Calculated properties

TePCl (P3m1), on the lattice of TeAsCl by rev-vdW-DF2 -> shear modulus (Hill average) 15.88 GPa, Young's modulus (Hill average) 37.42 GPa, elastic constant C11 68.89 GPa, elastic constant C12 11.12 GPa, elastic constant C13 8.19 GPa
CsNa₂As (Pmmn) by DFT (PBEsol) -> lowest optical phonon at the zone centre (negative if imaginary) 40.25 cm⁻¹
MgPd₄Ag₄ (I4/mmm), -3% (110) biaxial strain by MACE-MPA-0 (machine-learned potential) -> energy relative to the unstrained cell 11.60 meV/atom, mean in-plane stress, positive in tension -4.053 GPa
Nb₂Ru₃Sn₂ (R3m) by PET-OMAD-S (machine-learned potential) -> shear modulus (Hill average) 78.09 GPa, Young's modulus (Hill average) 206.4 GPa, elastic constant C11 305.3 GPa, elastic constant C12 144.0 GPa, elastic constant C13 134.7 GPa, elastic constant C33 296.8 GPa
LiSeAsS (Cm), -0.5% biaxial strain in the (100) plane by r2SCAN meta-GGA (remark: doubtful) -> electron effective mass 0.11 electron masses
Ba3Nb2SnO9 (P-3m1), +2% biaxial strain in the (10-10) plane by r2SCAN meta-GGA -> density of states within about 0.4 eV of the Fermi level 0.298 states/eV per atom, energy relative to the unstrained cell 10.05 meV/atom, mean in-plane stress, positive in tension 5.926 GPa
Ag2PdSn (P21/m), +4.5% shear strain between [010] and [100] by LAK -> density of states within about 0.2 eV of the Fermi level 0.316 states/eV per atom
NbGe₂ (I4/mmm), -1.5% (001) biaxial strain by HSE06 hybrid DFT -> theoretical band gap 0.0 eV; vs lab value: unstrained NbGe2 (P6222): band gap = 0 eV (a metal, no gap)
NaLi2Rh3S6 (R-3), +1.6% uniaxial strain along [0001], other dimensions held by HSE06 hybrid DFT -> electron effective mass 0.56 electron masses
anatase TiO₂ (I4₁/amd) by vdW-DF-cx -> theoretical smallest direct gap 2.423 eV; vs lab value: smallest direct gap = 3.5 eV (anatase)
Ti₂MoCo₆Ni₃ (R3m) by vdW-DF3-opt1 -> density of states within about 0.4 eV of the Fermi level 1.004 states/eV per atom
Ni5Cu7 (Cmmm) by optB88-vdW -> magnetic moment 0.1 μB per atom